Computed values

We ran LDA on Rb2KAt3 (space group P-3m1) and found that its theoretical smallest direct gap is 2.937 eV.
When CdPbF6 (space group R-3) (+3% biaxial strain in the (0001) plane, other dimensions held) is calculated with OFR2, the theoretical smallest direct gap is 2.411 eV.
When KCaBr3 (space group Cmcm) (-2.25% biaxial strain in the (001) plane, other dimensions held) is calculated with HSE06, the theoretical smallest direct gap is 5.790 eV, the elastic strain energy is 4.645 meV atom⁻¹ and the mean in-plane normal stress in the tension-positive convention is -1.058 GPa.
When RbPSe3 (space group Immm) (on the lattice of RbPS3) is calculated with HSEsol, the theoretical smallest direct gap is 1.151 eV.
We ran HSE06 on CsKIn2O2 (space group Cm) and found that its theoretical smallest direct gap is 1.944 eV.
When SeOF2 (space group Pca2_1) is calculated with HSE06+D3(BJ), the theoretical smallest direct gap is 5.686 eV.
When TaO2At (space group Cmcm) is calculated with HSE06+D3(BJ), the theoretical smallest direct gap is 1.229 eV.
When ZnB2SiO6 (space group R-3) is calculated with r²SCAN, the theoretical smallest direct gap is 6.106 eV.
We ran GW (G0W0 from r²SCAN) on HfZrSnS6 (space group Cm) (+2% biaxial strain in the (001) plane) and found that its theoretical smallest direct gap is 2.010 eV.
In the lab, HfS3 (monoclinic ZrSe3-type, P21/m) shows a smallest direct gap of 2.3 eV (nanostructure, UV-vis-NIR absorption). We ran r²SCANh on HfS3 (space group P21/m) and found that its theoretical smallest direct gap is 2.055 eV.
When TiSnO4 (space group I4_1/amd) is calculated with LDA (VWN), the theoretical smallest direct gap is 2.814 eV.
When AlB2N3 (space group Cm) (at 10 GPa) is calculated with HSE06, the theoretical smallest direct gap is 4.565 eV.
We ran r²SCAN on W2OF8 (space group C2/m) and found that its theoretical smallest direct gap is 0.273 eV.
We ran HSE06 on Zn3Al2S5Se (space group R3) and found that its theoretical smallest direct gap is 3.481 eV.
When B2CS (space group I-42d) is calculated with WC, the theoretical smallest direct gap is 1.291 eV.
We ran HSE06 on Fr2Ga2P2O (space group C2/m) and found that its theoretical smallest direct gap is 1.887 eV.
We ran QSGW on Ag3AlGa2O6 (space group C2/m) (+2% uniaxial strain along [001]) and found that its theoretical smallest direct gap is 3.261 eV.
When BiSeCl (space group P2_1/m) is calculated with DD-r²SCANH, the theoretical smallest direct gap is 2.422 eV.
When isokite (CaMgPO4F) (+2.25% shear strain between [100] and [010]) is calculated with revM11, the theoretical smallest direct gap is 13.55 eV.
We ran HSE06 on PbGa2Te4 (space group Cccm) and found that its theoretical smallest direct gap is 1.468 eV.
We ran GLLB-SC on B2PAs (space group P-4m2) (-1.2% uniaxial strain along [100]) and found that its theoretical smallest direct gap is 1.683 eV.
We ran CAM-B3LYP on CdZn3Te4 (space group P-4m2) (+0.8% biaxial strain in the (001) plane) and found that its theoretical smallest direct gap is 4.333 eV.
We ran SCAN on GaAl2B2P5 (space group Imm2) and found that its theoretical smallest direct gap is 0.716 eV.
Measurements on GaS (3-layer polytype, R-3m) find a band gap of 2.55 eV (film, room-temperature photoluminescence). When GaS (space group R-3m) (+3.38% shear strain between [1-100] and [0001]) is calculated with N12-SX, the theoretical smallest direct gap is 2.765 eV.
When K3RbCu2Sb2 (space group Pm) is calculated with HISS, the theoretical smallest direct gap is 2.050 eV and the harmonic average of the effective mass of holes over crystal directions is 1.478 m_e.
We ran DD-RSH-CAM on Zn2AsBr (space group P-4m2) (on the lattice of Zn2PBr) and found that its theoretical smallest direct gap is 2.374 eV.
We ran HSEsol on Rb2HfCl2I4 (space group C2/m) (+1% uniaxial strain along [100]) and found that its theoretical smallest direct gap is 3.281 eV, its elastic strain energy is 0.226 meV atom⁻¹ and its tension-positive uniaxial stress is 0.195 GPa.
We ran DD-RSH-CAM on SrAu2GeS2Se2 (space group C2) and found that its theoretical smallest direct gap is 2.324 eV.
Measurements on P (black phosphorus (orthorhombic), Cmce) at ambient pressure find a band gap of 0.33 eV (4.4 K, scanning tunneling spectroscopy). We ran HSE06+D3 on P (space group R-3m) (at 6 GPa) and found that its theoretical smallest direct gap is 1.770 eV.
When MgCdPbZnSe4 (space group I-4) (+2% uniaxial strain along [110], other dimensions held) is calculated with HSE12s, the theoretical smallest direct gap is 2.804 eV.
When Ba2InO3F (space group P4/nmm) (+2% biaxial strain in the (001) plane, other dimensions held) is calculated with WC, the theoretical smallest direct gap is 2.413 eV.
When MgAl2B2O7 (space group R32) is calculated with SCAN, the theoretical smallest direct gap is 5.315 eV.